Simulation summary

At the DFT-HSE06 level, Ni substituting for Pd in BaPdAg2Ga4 (R-3m) (1 in 4) shows a substitution energy of 0.95 eV.
According to DFT-HSE06, a (10-10) slab of PbCs2F6 (P-3m1, No. 164) (11.1 Å thick) has a surface energy of 0.14 J/m2.
According to PET-OMat-S (machine-learned potential), Ga10PdLa2 (I4/mmm, No. 139) has a shear modulus (Hill average) of 23.38 GPa, a Young's modulus (Hill average) of 62.75 GPa, an elastic constant C11 of 90.45 GPa, an elastic constant C12 of 54.46 GPa, an elastic constant C13 of 51.77 GPa and an elastic constant C33 of 100.2 GPa.
Measurements on KNb3O8 (Cmcm) find an optical gap of 3.7 eV (at an unstated temperature, on a powder). At the DFT-HSE06 level, potassium triniobate (Cmcm, No. 63) shows a calculated widest gap near the Fermi level of 4.214 eV and a calculated gap between filled and empty levels of 4.214 eV.
According to mBEEF, NbTa2Se6H3 (Cm, No. 8) has a hole mass (harmonic mean over directions) of 1.019 m_e.
At the DFT-HSE06 level, a (010) slab of WVTaSi6 (Fmm2, No. 42) (7.9 Å thick) shows a work function of 4.29 eV.
According to r²SCAN+SOC, a (11-20) slab of RhSrAs (P6_3/mmc, No. 194) (4.2 Å thick) has a work function of 3.34 eV.
At the AM05 level, fluorine at the nitrogen position (FN) (site 4 of 4) in CrMo7N8 (P3m1, No. 156) (x_F = 12.5%) shows a density of states within about 0.4 eV of the Fermi level of 0.464 states/eV per atom.
At the vdW-DF3-opt2 level, germanium at the silicon position (GeSi) (3-fold site) in Ni2Hf3Si4 (C2/m, No. 12) (substituted fraction x = 1/12) (remark: doubtful: it includes the strain energy of another functional's geometry) shows a substitution energy of 0.54 eV.
According to PET-OMAD-S (machine-learned potential), a (100) slab of AlZn2CaSi (I-4m2, No. 119) (10.0 Å thick) has a surface energy of 0.91 J/m2.
According to r²SCAN+rVV10, Fe substituting for Pt (site 2 of 2) in SnPt4S10 (P-1) (1 in 8) has a net spin moment of the cell of 2 μB and a largest spin moment on one atom of 2.141 μB.
According to HISS, Zn3AuPd2 (P4/mmm, No. 123) has a density of states within about 0.4 eV of the Fermi level of 0.238 states/eV per atom.
According to DFT-r2SCAN, neutral antisite platinum on the hafnium sublattice (PtHf) (4-fold site) in Pt3Hf5 (I4/mcm, No. 140) (32-atom simulation cell, Hf-rich chemical potentials) has a formation energy of 1.86 eV.
According to MS-B86bl, silver at the magnesium position (AgMg) in zinc-blende magnesium selenide (F-43m, No. 216) (substituted fraction x = 1/27) has a net spin moment of the cell of 0.998 μB and a largest spin moment on one atom of 0.182 μB.
According to DFT-r2SCAN, manganese at the chromium position (MnCr) in AlCr (Fd-3m, No. 227) (substituted fraction x = 1/16) (remark: doubtful: the moment doesn't fit the electron count, so bands are partly filled on this k-mesh) has a net spin moment of the cell of 0.803 μB and a largest spin moment on one atom of 3.333 μB.
At the DFT-PBEsol level, neutral antisite gallium on the platinum sublattice (GaPt) (site 2 of 3) in Ga3Pt4ScLa2 (P-4m2, No. 115) (30 atoms per supercell) shows a density of states within about 0.4 eV of the Fermi level of 0.660 states/eV per atom.
According to PBEsol+DMFT, zinc at the copper position (ZnCu) (site 2 of 3) in copper(III) oxide (Cmmm, No. 65) (substituted fraction x = 1/12) has a largest lasting moment of a d shell in the paramagnet of 0.369 μB and a largest instantaneous moment of a d shell of 1.030 μB.
According to DFT-PBEsol, the (001) surface of RbAuCdS2 (Pcca) (3.5 Å film) has an electron affinity of 3.35 eV.
According to DFT-r2SCAN, a neutral vacancy on the iron sublattice (VFe) in GaFe2Sr3O9 (P-3m1, No. 164) (45 atoms per supercell) has a mean outward shift of the defect site's first shell of neighbours of 0.205 Å and a largest shift of a host atom of 0.219 Å.
At the DFT-PBEsol level, Ru5V7 (Cmmm, No. 65) shows a lowest optical phonon at the zone centre (negative if imaginary) of 138.1 cm⁻¹.
At the DFT-PBEsol level, tantalum at the niobium position (TaNb) (site 3 of 6) in MoNb6HfN8 (Pmm2, No. 25) (substituted fraction x = 1/12) shows a substitution energy of 0.09 eV.
At the r²SCAN+rVV10 level, Al substituting for Sn (4-fold site) in SnS (Amm2) (16.7% Al) (remark: doubtful: the cells may differ in a second way, such as a distortion that only some of them made, so their differences needn't come from the stated change) shows a density of states within about 0.4 eV of the Fermi level of 0.199 states/eV per atom.
According to DFT-PBEsol, Ca substituting for V in A15 V3Pd (Pm-3n) (4.17% Ca) has a lattice constant a of 4.788 Å, a mean distance from the doped site to its 14 nearest neighbours of 2.870 Å and a change in volume per atom of 2.417 %.
At the DFT-r2SCAN level, Ta2MgSe4 (Pnnm, No. 58) shows a formation energy of -1.03 eV/atom.
According to DFT-r2SCAN, Ca3Ag7Zn2 (R-3m) has a density of states within about 0.4 eV of the Fermi level of 0.450 states/eV per atom.
According to rev-vdW-DF2, the (110) surface of Ba2Se3 (I41md) (6.4 Å film) has an electron affinity of 3.15 eV.
When SrTiO3 (perovskite, Pm-3m) is measured, the electron affinity is 4.1 eV. According to r²SCAN+D3(BJ), a (10-11) slab of strontium titanate (R-3, No. 148) (13.3 Å thick) has an electron affinity of 0.82 eV.
At the DFT-HSE06 level, a neutral vacancy on the gallium sublattice (VGa) in Ga2ZnBa8 (P-1, No. 2) (33 atoms per supercell) shows a density of states within about 0.4 eV of the Fermi level of 0.878 states/eV per atom.
Measurements on MnSbSe2Br (Pnma) find a = 10.005, b = 3.972, c = 12.871 Å (on the paper's own axes). At the DFT-HSE06 level, MnSbSe2Br (Pnma, No. 62) (remark: not the ground state) shows a lattice constant a of 10.16 Å, a lattice constant b of 3.970 Å, a lattice constant c of 13.11 Å, a density of 5.205 g/cm³, a mean distance to the nearest neighbour of 2.629 Å and a shortest distance between two atoms of 2.588 Å.
At the PBEsol+DMFT level, the (100) surface of Co2Ni3Al2 (C2/m) (3.7 Å film) shows a largest lasting moment of a d shell in the paramagnet of 1.133 μB, a largest instantaneous moment of a d shell of 1.643 μB and a mass enhancement of the quasiparticles of 3.423.
At the r²SCAN+SOC level, Al substituting for Mg in MgYRh (Pnma) (1 in 8) (remark: doubtful: it includes the strain energy of another functional's geometry) shows a substitution energy of -0.84 eV.
At the r²SCAN+SOC level, ScHfPt4Si2 (Amm2) shows a density of states within about 0.4 eV of the Fermi level of 0.303 states/eV per atom.